According to PBE0, Cd2ZnTe3 (cadmium zinc telluride) (#44) (+0.75% [001] uniaxial strain) has a calculated E_gap of 2.3 eV.
According to GW (G0W0@PBE), Ca2Cl3Br (P-6m2) has a calculated E_gap of 6.7 eV.
At the r2SCAN meta-GGA level, HfTiVN3 (hafnium titanium vanadium nitride) (#156) (+1.6% biaxial strain parallel to (10-10)) shows a volume of 10 Å³ per atom.
According to DFT-LDA, Sc2BN3 (#186) (remark: doubtful: it includes the strain energy of another functional's geometry) has an enthalpy of formation of -1.3 eV/atom.
According to DFT (PBE), Al3GaS6 (R3) (+1.5% uniaxial strain along [0001]) has a unit cell dimension a of 6.091 Å, a unit cell dimension c of 16.80 Å, a D_calc of 3.167 g/cc, an average nearest-neighbour interatomic distance of 2.400 Å, a shortest S–X distance (X in the first shell) of 2.392 Å and a longest S bond length in the first coordination shell of 2.589 Å.
In experiments on unstrained Se (P3121), the volume is 26.10 Å³/atom (diffraction). According to vdW-DF2, elemental selenium (Se) (#152) (+2% biaxial strain parallel to (0001)) has a volume of 32 Å³ per atom.
At the DFT (PBE) level, the Y-Fe-Al compound Y10FeAl3 (#194) shows an enthalpy of formation of -0.2 eV/atom.
At the rVV10 level, TaMoS2Te2 (#156) shows a bulk modulus B of 48 GPa.
At the PBE+D3 level, KLaCd2O4 (P4/mmm) (+1% uniaxial strain along [100]) shows a calculated E_gap of 0.0 eV.
At the DFT (PBEsol) level, an ultrathin sheet of gallium(II) telluride (GaTe) shows an ionization potential of 5.0 eV.
According to r2SCAN meta-GGA, GeSiO4 (C2) (+4.5% uniaxial strain along [001], other dimensions held) has an average nearest-neighbour interatomic distance of 1.657 Å, a shortest Si–X distance (X in the first shell) of 1.612 Å and a longest Si bond length in the first coordination shell of 1.624 Å.
According to DFT (PBE), Sn2Si3Ge5 (#160) (-1.5% biaxial strain parallel to (11-20)) has a volume of 24 Å³ per atom.
Experimentally, unstrained BaTiS3 (P63/mmc) has a band gap of 0.27 eV (lowest infrared absorption edge). At the DFT (PBE) level, hexagonal BaTiS3 (P63/mmc) (-0.5% uniaxial strain along [1-100]) shows a calculated E_gap of 0.0 eV.
According to GW (G0W0@PBE), HfZrO4 (Cmmm) has a calculated smallest valence-to-conduction band gap at the same k-point of 5.261 eV.
At the DFT (PBE) level, Sr2HfRuO6 (strontium hafnium ruthenium oxide) (#123) (-3% biaxial strain parallel to (110)) shows a volume of 13 Å³ per atom.
At the DFT (PBEsol) level, double perovskite Ba2CaOsO6 (+1% biaxial strain in (111), no Poisson relaxation) (remark: not the ground state) shows an average nearest-neighbour interatomic distance of 2.165 Å, a shortest Ba–X distance (X in the first shell) of 2.942 Å and a longest Ba bond length in the first coordination shell of 2.977 Å.